Computed values

DFT-r2SCAN gives rutile GeO2 (P42/mnm) (+3.6% shear strain between [001] and [100]) a static dielectric constant of 13. As measured, unstrained GeO2 (P42/mnm) has a static permittivity of 14.5 (single crystal, in the basal plane, infrared reflectance).
WC predicts that TiCoGe (P-62m) (+3.6% (0001) biaxial strain, out-of-plane dimension fixed) (remark: doubtful: the average over energy may be far from the value at the Fermi level itself, and can even change the other way) has a density of states within about 0.2 eV of the Fermi level of 0.839 states/eV per atom.
PET-OMat-S (machine-learned potential) predicts that Ir2NiGa (P4/mmm) has a shear modulus (Hill average) of 79.07 GPa, a Young's modulus (Hill average) of 213.2 GPa, an elastic constant C11 of 390.8 GPa, an elastic constant C12 of 97.06 GPa, an elastic constant C13 of 214.5 GPa and an elastic constant C33 of 269.8 GPa.
PBEsol+D3(BJ)-ATM predicts that GaAlBSb3 (Imm2) has a bulk modulus of 70 GPa.
WC predicts that Ga3InP3Sb (Amm2) (remark: doubtful: the gap is so narrow that the bands may be inverted) has a mean electron effective mass of 0.06 m_e.
MS-B86bl gives CsY2TlSe4 (P-6m2) (uniaxial [0001] strain of +1%) a calculated smallest direct gap of 2.755 eV.
rVV10 gives W2Mo2Se7S (P1) a volume of 21 Å³/atom.
DFT-PBEsol gives Ca2Pd2Si (Immm) a lowest optical phonon at the zone centre (negative if imaginary) of 114.9 cm⁻¹, an electron-phonon coupling constant λ of 0.404 and an electrons' mean free path at 300 K of 7.761 nm.
PET-OMat-S+D3(BJ) (machine-learned potential) predicts that Ba4O3 (P-43m) has a bulk modulus of 31 GPa.
AM05 predicts that Cu2CdSnSeSTe2 (Cm) (remark: doubtful: it includes the strain energy of another functional's geometry) has a formation energy of -0.2 eV/atom.
DFT-PBEsol predicts that CsYRuH6 (F-43m) (remark: doubtful) has a mean electron effective mass of 1.55 m_e.
r2SCAN+D3(BJ)-ATM predicts that SrCaO2 (I41/amd) (uniaxial [110] strain of +3%) has a calculated band gap of 3.9 eV.
DFT-PBEsol gives chalcopyrite AgInS2 (I-42d) a formation energy of -0.4 eV/atom.
WC gives InAl (C2/m) a calculated band gap of 0.0 eV.
r2SCAN+D3(BJ) gives CN2OS2 (P212121) (remark: doubtful) a hole mass (harmonic mean over directions) of 5.670 m_e.
DFT-r2SCAN predicts that LaAg3AuIn (R3m) has a formation energy of -0.4 eV/atom.
HISS gives PNO2F6 (Cmmm) a calculated smallest direct gap of 6.523 eV.
MACE-MPA-0 (machine-learned potential) predicts that MgTiN2 (I41/amd) (using the MgTaN2 cell parameters) (remark: without LO-TO splitting) has a highest zone-center phonon frequency of 495 cm-1.
MACE-MPA-0 (machine-learned potential) gives Mg4ZnS3Se2 (Cm) a volume of 24 Å³/atom.
DFT-r2SCAN gives NaGaO2 (sodium gallate) (I-42d) (-3% (100) biaxial strain, out-of-plane dimension fixed) a mean distance to the nearest neighbour of 1.938 Å, a shortest distance from Ga to its first shell of neighbours of 1.830 Å and a longest distance from Ga to its first shell of neighbours of 1.836 Å.
DFT (LDA) predicts that δ-Al3Ni2 (P-3m1) (-3% uniaxial strain along [11-20]) has a density of states within about 0.2 eV of the Fermi level of 0.260 states/eV per atom, an energy relative to the unstrained cell of 8.503 meV/atom and a uniaxial stress, positive in tension of -6.940 GPa.
SCAN predicts that In2GaP3 (R3) has a calculated band gap of 1.0 eV.
LDA (VWN) predicts that CrIr3 (Pm-3m) (biaxial ε∥ = -0.75%, (110) plane) has a net magnetic moment of 0.3 μB/atom.
DFT-PBEsol predicts that ScIn3O6 (P-6m2) has a bulk modulus of 161 GPa.